First-principles data

We ran LDA on Ta2CoAl3 (R-3m, #166) (uniaxial strain ∥ [11-20]: +1%) and found that its mean atomic volume is 14 Å³/atom. We ran optB86b-vdW on Zr2GaS4 (P2/m, #10) and found that its mean atomic volume is 23 Å³/atom. We ran OFR2 on TiTaC2 (P-3m1, #164) and found that its mean atomic volume is 11 Å³/atom. When CaMgO2 (Pmmn, #59) ((001) biaxial strain, ε = +1.6%) is calculated with r2SCAN, the mean atomic volume is 12 Å³/atom. When half-Heusler NbIrGe (F-43m, #216) (uniaxial strain ∥ [111]: -3%) is calculated with PET-OMat-S (machine-learned potential), the mean atomic volume is 18 Å³/atom. Experimentally, unstrained NbIrGe (Pnma) has a volume of 15.52 Å³/atom (diffraction). We ran vdW-DF3-opt2 on Sn3NO4F3 (R3, #146) and found that its mean atomic volume is 17 Å³/atom. When MgRh2NiC (P4/mmm, #123) ((110) biaxial strain, ε = -0.8%) is calculated with HSE06, the mean atomic volume is 12 Å³/atom. We ran TPSS on InAlMo2O8 (P-3m1, #164) ((0001) biaxial strain, ε = +0.5%) and found that its mean atomic volume is 17 Å³/atom. When Cu6Te3Se (R3) is calculated with r2SCAN, the mean atomic volume is 19 Å³/atom. When La2AgIn3 (P3m1) is calculated with PET-OMAD-S (machine-learned potential), the mean atomic volume is 26 Å³/atom. We ran HSE06 on TaGa2Co (F222, #22) and found that its mean atomic volume is 14 Å³/atom. We ran PET-OMAD-S+D3(BJ) (machine-learned potential) on Ba2Cu2Cd2S5 (C2/m, #12) (uniaxial strain ∥ [001]: -2%) and found that its mean atomic volume is 21 Å³/atom.